Simulation summary

In the lab, HfMn2 (P63/mmc) shows a formation enthalpy of -61 kJ/mol (give or take 0.021, by direct synthesis calorimetry). MACE-MPA-0 (machine-learned potential) gives hexagonal HfMn<sub>2</sub> (space group P6<sub>3</sub>/mmc, no. 194) an E<sub>f</sub> of -0.3 eV per atom. When NbN (Fm-3m) is measured, the density is 8.4 g/cm³ (NaCl type) and a = 4.39 Å (cubic, 298 K). PBEsol predicts that rock-salt niobium(III) nitride has a crystal density of 8.452 g/cc, a mean nearest-neighbor separation of 2.190 Å, a cell parameter a of 4.380 Å and an average Nb-site bond length (6 nearest neighbors) of 2.190 Å. PBE+D3(BJ) gives trigonal hafnium(IV) telluride (HfTe<sub>2</sub>) (space group P-3m1, no. 164) a bulk modulus K of 32 GPa. PBE predicts that monoclinic RuCo<sub>2</sub>Cu (space group Cm, no. 8) (+1.5% biaxial strain in the (100) plane) has an atomic volume of 12 Å^3/atom. vdW-DF-C09 gives orthorhombic Sr<sub>2</sub>ZrSnO<sub>6</sub> (space group Pmm2, no. 25) (remark: doubtful: it includes the strain energy of another functional's geometry) an E<sub>f</sub> of -3.0 eV per atom. When TaC (Fm-3m) is measured, the formation enthalpy is -35 kcal/mol (298 K). PET-MAD-S 1.6 (machine-learned potential) predicts that hexagonal tantalum(IV) carbide (TaC) (space group P6<sub>3</sub>mc, no. 186) has an E<sub>f</sub> of -0.2 eV per atom. GFN1-xTB (tight binding) gives anatase TiO2 (space group I41/amd) (+1% biaxial strain in the (001) plane) a strain energy E<sub>s</sub> of 1.349 meV per atom and an avg. in-plane stress (+ = tension) of 2.103 GPa. In the lab, GaAs (F-43m) shows a volume of 22.59 Å³/atom (diffraction). MS2 gives wurtzite gallium monoarsenide (space group P6<sub>3</sub>mc, no. 186) an atomic volume of 23 Å^3/atom. LAK gives hexagonal CoCu (space group P-6m2, no. 187) a density of electronic states g(E) within roughly 0.2 eV on either side of the Fermi level of 0.426 states/eV per atom, an avg. Fermi velocity v<sub>F</sub> of 5.766 10⁵ m/s, a spin polarization near E<sub>F</sub> of -37.57 % and a maximum spin magnetic moment on a single atom of 1.988 Bohr magnetons. PBE predicts that cubic LiNiAl<sub>2</sub> (space group Fm-3m, no. 225) (at 8 GPa) has a frequency of the lowest Γ-point optical mode (negative values denote imaginary frequencies) of 246.4 cm^-1. r²SCAN predicts that orthorhombic AlBN<sub>2</sub> (space group Pmc2<sub>1</sub>, no. 26) (+2% uniaxial strain along [100]) has an atomic volume of 8 Å^3/atom. rSCAN gives cubic HfIn<sub>3</sub>N<sub>4</sub> (space group Pm-3m, no. 221) an atomic volume of 13 Å^3/atom. PBE gives hexagonal Li<sub>6</sub>CS (space group P-6m2, no. 187) an E<sub>f</sub> of -0.3 eV per atom. PBEsol predicts that a sheet of SnZnS2 has an electron effective mass of 0.51 m_e. PBE gives TaNb2C3 (space group Immm) (-2.4% biaxial strain in the (100) plane) a longest Nb–neighbour distance in the first coordination sphere of 2.242 Å and a strain perpendicular to the (100) plane of 1.606 %. rev-vdW-DF2 predicts that monoclinic TeMoO<sub>6</sub> (space group P2<sub>1</sub>/m, no. 11) has a theoretical energy gap of 0.0 eV.